Simulation summary

Compound	Symmetry	System	Theory	Remark	Result	lab value
trigonal CdSiN₂	No. 156	at the lattice parameters of ZnSiN₂	SevenNet-l3i5 (machine-learned potential)	-	C11 299.6 GPa; C12 236.1 GPa; C13 319.2 GPa; C33 652.9 GPa; C44 -17.99 GPa	-
monoclinic ordered WS₁.₂₅Se₀.₇₅	No. 8	Cm chemical order, 45% hetero-pairs	HSE06@PBE	-	computed E_gap 1.31 eV	-
orthorhombic SnFeGe	No. 46	ferromagnetic	DFT (PBEsol)	-	volume 16.0 Å3/atom	-
rhombohedral AlYLu₂O₆	No. 155	-	MACE-MPA-0 (machine-learned potential)	-	Hill-averaged shear modulus GH 35.36 GPa; Young's modulus (Voigt–Reuss–Hill average) 96.98 GPa; C11 244.0 GPa; C12 151.9 GPa; C13 71.18 GPa; C33 140.4 GPa	-
AgAlO2	P63/mmc	-	DFT (PBE)	-	volume 11.4 Å3/atom	volume = 11.09 Å³/atom (diffraction)
orthorhombic GeF₂	No. 62	+1.5% (001) biaxial strain	PBE+D3(BJ)	doubtful	hole conductivity effective mass (directional harmonic mean) 5.595 m_e	-
WMo3S8	Pmm2	-	GFN1-xTB (tight binding)	doubtful: it relaxed to a cell whose proportions differ from the given one's by over 8%	wavenumber of the lowest-lying optical phonon at the Brillouin zone centre (negative if imaginary) 21.63 cm⁻¹	-
cubic CaFeH₃	No. 221	-	DFT (r2SCAN)	-	volume 8.6 Å3/atom	-
rhombohedral Zr₃Te₂S	No. 155	+1.6% (0001) biaxial strain	BLYP	-	volume 24.1 Å3/atom	-
B2 AuMg	Pm-3m	+3.6% uniaxial strain along [001], other dimensions held	revPBE+D3(BJ)	-	DOS near EF (about ±0.2 eV) 0.280 states/eV per atom; mean carrier speed at the Fermi energy 13.44 10⁵ m/s; elastic strain energy 7.755 meV/atom; uniaxial stress σ (positive in tension) 4.163 GPa	-
trigonal Sn₂SiGe₃	No. 156	+0.75% (0001) biaxial strain	GFN1-xTB (tight binding)	-	volume 26.8 Å3/atom	-
SnZr2WTe8	P3m1	-	optB88-vdW	-	volume 31.5 Å3/atom	-